First-principles data

We ran r²SCAN+rVV10 on Ca₄(O₂)F₆ (C2/m) and found that its shear modulus is 45 GPa and its Young's modulus is 117 GPa.

We ran r²SCAN+rVV10 on Cs₄Zn₂SnGeTe₈ (P1̄) and found that its energy of formation is -0.8 eV/atom.

We ran phonons at Γ and the response to a field (r²SCAN) on CuAu₂TaSe₄ (P4̄2m) (temperature: 600, bands: hse06, carriers: electrons, doping: 19) and found that its static permittivity, as AMSET was given it is 7.7 and its polar phonon's effective energy is 15 meV.

When trigonal YOF is calculated with r2SCAN meta-GGA, the volume is 13 Å³/atom. In experiments on it, the volume is 13.10 Å³/atom (diffraction).

We ran r²SCAN+rVV10 on Rb₂Li₂HgCdS₄ (P4̄m2) and found that its net moment is 0.0 μB/atom.

We ran r²SCAN+rVV10 on HfNiGe (F4̄3m) and found that its net moment is 0.0 μB/atom.

When Na₂In₂Sb₇As (P2₁/m) is calculated with r2SCAN meta-GGA, the shear modulus is 13 GPa and the Young's modulus is 32 GPa.

When Zr₄TaN₇ (C2) is calculated with HSEsol, the calculated least direct gap is 1.20 eV, the calculated band gap with spin-orbit coupling is 0.70 eV, the density is 7.73 g/cm³ and the energy above competing phases is 20 meV/atom.

We ran r²SCAN+U on TlMnAlO5 (Pbam) and found that its volume is 11 Å³/atom.

We ran r²SCAN+U on Ba₅Ni₆O₁₂ (P1) (remark: the magnetic order is undecided) and found that its largest atomic moment is 0.78 μB, its magnetisation is 0.00 T and its lead of parallel spins over the best other order is -0.7 meV per magnetic atom.

When β-InSe (P63/mmc) is calculated with HSE06+D3, the volume is 28 Å³/atom.

When the (111) surface of Mg4B6O12Te (I-43m) is calculated with r2SCAN meta-GGA, the surface energy is 1.2 J/m2.

When Nd₄Cd₁₅S₂₁ (Cm) is calculated with r²SCAN with the gap of HSE06, with independent particles, the film's extinction coefficient k at 193 nm is 1.37 and the film's refractive index n at 193 nm is 2.43.

When LiAg₂Sb (P6₃/mmc) is calculated with r2SCAN meta-GGA, the energy of formation is -0.2 eV/atom.

When the (100) facet of tetragonal WO₃ (P4/ncc) is calculated with r²SCAN+U, the surface energy is 0.7 J/m2.

When NiTi2O5 (Cmcm) is calculated with HSE06, on the structure from r²SCAN+U, the electronic permittivity is 4.81.

When GaSiAsSe (R3m) is calculated with HSE06 hybrid DFT, the calculated band gap is 1.4 eV.

We ran HSE06 hybrid DFT on SnTe (R3m) and found that its complexity factor of the holes in HSE06 is 4.2, its hole mass in HSE06, in the lightest direction is 0.05 mₑ, its hole mass in HSE06, in the heaviest direction is 0.09 mₑ, its least vertical distance from the holes' band to the next, near its edge, in HSE06 is 1.70 eV, its assured complexity factor of the holes in HSE06 is 3.9 and its assured density-of-states mass of the holes in HSE06 is 0.17 mₑ.

We ran r2SCAN meta-GGA on the (010) facet of gamma-Y₂Si₂O₇ and found that its surface energy is 1.2 J/m2.

We ran r²SCAN, for the best-conducting or the mean polarisation on MgIn₅Ga (Pbcm) and found that its energy of the lowest plasmon for the best-conducting or the mean polarisation is 11.42 eV.

We ran r²SCAN+rVV10 on ZnGa₂SnAs₄ (I4̄2m) and found that its bulk modulus is 70 GPa.

We ran HSE06 hybrid DFT on LaZnGeH (P3m1) and found that its net moment is 0.0 μB/atom.

When HgGa₂Se₂ (P6̄m2) is calculated with evGW0 from r²SCAN, the least direct gap by evGW0 is 2.48 eV.

We ran r²SCAN+D4 on GeTe (Cmc2₁) and found that its bulk modulus is 24 GPa. Experiment gives GeTe (R3m) a bulk modulus of 36.7 GPa (resonant ultrasound spectroscopy at room temperature).